Simulation summary

BLYP run on rhombohedral ScInS3 in R3c, #161, fixed ScBiS3 cell finished: calculated band gap = 1.20 eV
r2SCAN+rVV10 run on cubic ScZrRuCo in F-43m, #216, fixed ScZrRuIr cell (remark: doubtful: the cells may be in different spin or electronic states, so their differences needn't come from the stated change) finished: density of electronic states g(E) within roughly 0.2 eV on either side of the Fermi level = 0.381 states/eV per atom, avg. Fermi velocity vF = 5.051 10⁵ m/s
PET-MAD-S 1.6 (machine-learned potential) run on monoclinic SrSe3 in Pc, #7 finished: formation energy from the elements = -1.14 eV atom⁻¹
HSE12s run on trigonal InGa5Sb6 in P3m1, #156, biaxial ε∥ = -2%, (10-10) plane finished: mean atomic volume = 29.0 Å³/atom
SevenNet-0 (machine-learned potential) run on tetragonal Sr2ScTaO6 in P4/mmm, #123 finished: incompressibility = 150 GPa
HSE06 run on rock salt yttrium monosulphide in Fm-3m, #225 finished: calculated band gap = 0.00 eV; vs experiment: band gap 0 eV (a metal, no gap)
r2SCAN+SOC run on orthorhombic Ti3MoSi2 in Cmmm, #65 (remark: doubtful: it includes the strain energy of another functional's geometry) finished: formation energy from the elements = -0.58 eV atom⁻¹
PBEsol run on half-Heusler ZrRhSb, biaxial ε∥ = +1.5%, (110) plane finished: E(ε) − E(0) = 6.767 meV per atom, average in-plane stress (σxx + σyy)/2 (tensile > 0) = 3.607 GPa
r²SCAN run on trigonal Pd2Zn3 in P-3m1, #164 finished: D_calc = 8.576 g/cm³, nearest-neighbor distance averaged over all atoms = 2.529 Å, a = 4.218 Å, c-axis lattice parameter = 5.140 Å, avg. 1NN shell distance (Zn site) = 2.747 Å
EV93 run on tetragonal GaAsSe4 in P-42c, #112 (remark: doubtful) finished: direction-averaged hole mass mh (harmonic mean) = 0.967 m0
MACE-MPA-0 (machine-learned potential) run on hexagonal HfIrGe in P-6m2, #187 finished: elastic constant C44 = 48.50 GPa, Poisson's ratio (Voigt–Reuss–Hill average) = 0.346, vL (polycrystal) = 4.181 km s⁻¹, polycrystalline transverse sound velocity = 2.027 km s⁻¹, Debye temperature ΘD from the average sound velocity = 265.2 K; vs experiment: HfIrGe (Pnma): Debye temperature 301 K (polycrystal, calorimetric, T^3 term of low-temperature specific heat)
HSE06 run on tetragonal Ge3Si5 in P-4m2, #115 finished: calculated band gap = 1.06 eV
r²SCAN run on Hf2Au3 in P4/nmm, on the lattice of Ti2Au3 finished: nearest-neighbor distance averaged over all atoms = 2.779 Å, ⟨dNN⟩ (Hf site, 10-fold coordination) = 2.858 Å
r²SCAN run on monoclinic Sb2AsSe in C2/m, #12 (remark: doubtful: the cells may differ in a second way, such as a distortion that only some of them made, so their differences needn't come from the stated change) finished: density of electronic states g(E) within roughly 0.4 eV on either side of the Fermi level = 0.497 states/eV per atom, maximum zone-centre vibrational frequency of the computational cell = 152.2 cm⁻¹
r²SCAN run on Mg2STe in R3m, +1.5% biaxial strain in the (0001) plane (remark: without LO-TO splitting) finished: top zone-centre optical mode = 345 cm⁻¹
rVV10 run on orthorhombic BSeCl in Amm2, #38, -1% uniaxial deformation along [010] finished: mean atomic volume = 23.8 Å³/atom